Ge (space group P-3m1), neutral Ge vacancy, under +1.5% of biaxial strain in the (0001) plane, 36-atom cell / PBEsol / calculated HOMO-LUMO gap: 0.000 eV
cesium sodium selenide CsNaSe (space group F-43m, #216) / RPBE / calculated E_gap: 1.8 eV
manganese iron gallium arsenide MnFeGaAs (space group P2₁, #4), (001)-oriented surface, 9.4 Å slab / PBEsol (remark: doubtful) / net spin moment: 0.8 μ_B/atom
TiLi intermetallic (space group Pm-3m, #221) / PBE (remark: doubtful) / maximum zone-centre phonon frequency ω_max of the modelled cell: 424.2 1/cm
zinc-blende ZnS (space group F-43m), (110) surface, 17.0 Å film / PBEsol / surface formation energy: 0.5 J/m^2
ordered Mg₀.₅Cd₀.₂₅Zn₀.₂₅O (space group Pmm2, #25) / r2SCAN / average distance between Cd and its 6 nearest neighbours: 2.268 Å
cadmium mercury sulfide Cd₅HgS₆ (space group P3m1, #156), arsenic-for-sulfur substitution (site 1 of 6), sublattice concentration 1/18 / PET-OMat-S (machine-learned potential) / ΔE_sub: 2.0 eV
Ta2ZrN3 (space group P-62m) / optB88-vdW / N(E) within ~0.2 eV of E_F: 0.259 states/eV per atom
As1 Ga1 In2 Sb2(010) surface (space group Imm2, #44), 6.7 Å slab / rVV10 / work function φ: 4.8 eV
WPt₃ intermetallic (space group I4/mmm, #139), (100)-oriented surface, 3.9 Å slab / r2SCAN / calculated E_gap: 0.0 eV
ordered K₀.₅Rb₀.₅YCdAs₂ (space group Cm, #8) / PET-MAD-S 1.6 (machine-learned potential) / G_Hill: 26.06 GPa / Young's modulus (Voigt–Reuss–Hill average): 65.91 GPa / maximum zone-centre phonon frequency ω_max of the modelled cell: 214.7 1/cm / energy of mixing ΔE_mix (reference states: RbYCdAs₂ and KYCdAs₂, both in space group Cmc21): 0.648 meV per atom
FeB-type TiSi(100) surface, 6.5 Å slab / WC (remark: doubtful: it includes the strain energy of another functional's geometry) / surface formation energy: 2.6 J/m^2
ordered HfS₀.₅SeTe₀.₅ (space group P3m1, #156), neutral hafnium monovacancy (next to 3 Se and 3 Te), 24 atoms per supercell, pure elements as reference / MACE-MPA-0 (machine-learned potential) (remark: doubtful: it includes the strain energy of another functional's geometry) / E_f: 4.2 eV
Ge1 N4 Si1 Sn1 (space group Pm, #6), gallium-for-germanium substitution (site 1 of 2), sublattice concentration 1/4 / HSEsol / calculated widest DOS gap near the Fermi level E_F: 1.714 eV / calculated HOMO-LUMO gap: 0.000 eV / total spin magnetic moment of the cell: 1 μ_B / largest single-site spin moment (m_max): 0.311 μ_B
N2 Si1 Zn1 (space group R3m, #160) / PBEsol+D3(BJ) / calculated widest DOS gap near the Fermi level E_F: 0.792 eV / calculated HOMO-LUMO gap: 0.792 eV
beta-GaSe (space group P63/mmc), sheet, 2 layers / LDA / calculated direct band gap: 1.624 eV [lab value: bulk GaSe (P63/mmc): smallest direct gap 1.97 eV (powder, diffuse reflectance)]
beta-CuI (space group P6₃mc, #186), manganese-for-copper substitution, sublattice concentration 1/18 / PBEsol (remark: doubtful: the moment doesn't fit the electron count, so bands are partly filled on this k-mesh) / total spin magnetic moment of the cell: 4.239 μ_B / largest single-site spin moment (m_max): 3.678 μ_B
iron aluminum boride Fe₂AlB₂ (space group Cmmm, #65), (100)-oriented surface, 8.7 Å slab / r2SCAN / net spin moment: 0.6 μ_B/atom
baddeleyite-type HfO₂, copper-for-hafnium substitution, sublattice concentration 1/8 / revPBE / total spin magnetic moment of the cell: 1.005 μ_B / largest single-site spin moment (m_max): 0.356 μ_B
CaCu5-type LaNi5 (space group P6/mmm) / PBEsol / cell parameter a: 4.916 Å / lattice constant c: 3.921 Å [lab value: a = 5.016, c = 3.983 Å (CaCu5 type, powder, refined composition La0.98Ni5.03, neutron diffraction)]
HfTi2Si3C6 (space group Cm) / PBE / average distance between Hf and its 4 nearest neighbours: 2.138 Å / average distance between Ti and its 4 nearest neighbours: 2.026 Å
α-Zr (space group P63/mmc), (11-20) surface, 4.8 Å film / PBEsol / surface formation energy: 1.8 J/m^2 [lab value: Zr (α (hcp), P63/mmc): mean surface energy 1.9 J/m²]
calcium zinc oxide CaZnO₂ (space group R-3m, #166), (11-20)-oriented surface, 4.8 Å slab / BLYP+D3 (remark: doubtful: it includes the strain energy of another functional's geometry) / surface formation energy: 2.0 J/m^2
AgNiIn intermetallic (space group I4mm, #107) / PBEsol / N(E) within ~0.2 eV of E_F: 0.475 states/eV per atom / Fermi-surface average of v_F: 6.876 10⁵ m/s
Ru2GeSi (space group P21) / PBE / lowest Γ-point phonon frequency excluding acoustic modes (imaginary reported as negative): 131.6 1/cm
ordered Hf₀.₅Zr₀.₅GeO₄ (space group I-4, #82) / PBE / cell parameter a: 4.907 Å / lattice constant c: 10.66 Å
InP (space group I-4m2), neutral P vacancy, under +2% of biaxial strain in the (001) plane, 32-atom cell, In-rich / optB88-vdW (remark: doubtful: it includes the strain energy of another functional's geometry) / E_f: 1.8 eV
titanium tin sulfide TiSn₂S₆ (space group C2/m, #12), 2D sheet, 1-layer slab / LDA / ΔH_f: -0.7 eV atom⁻¹
Mo3 S6 Te2 V1 (space group Pm, #6) / r2SCAN+D3(BJ) / ΔH_f: -0.8 eV atom⁻¹
Al5 As2 Ga1 In6 P10 (space group P1, #1) / PET-OMAD-S (machine-learned potential) / bulk modulus K: 70 GPa
ordered Cs₀.₅Rb₀.₅Cl₀.₇₅Br₀.₂₅ (space group Pmm2, #25), neutral cesium monovacancy (site 2 of 2), +0.8% biaxial strain in the (100) plane ({110} in the parent tetragonal cell), 32-atom supercell / HSE06 / calculated widest DOS gap near the Fermi level E_F: 5.496 eV / calculated HOMO-LUMO gap: 0.201 eV / total spin magnetic moment of the cell: 1 μ_B / largest single-site spin moment (m_max): 0.113 μ_B
Ta₃WMo₂ intermetallic (space group Amm2, #38) / PBE (remark: doubtful: it includes the strain energy of another functional's geometry) / energy of mixing ΔE_mix (reference states: W₂Mo and Ta₂Mo, both in space group Fmmm): -33.75 meV per atom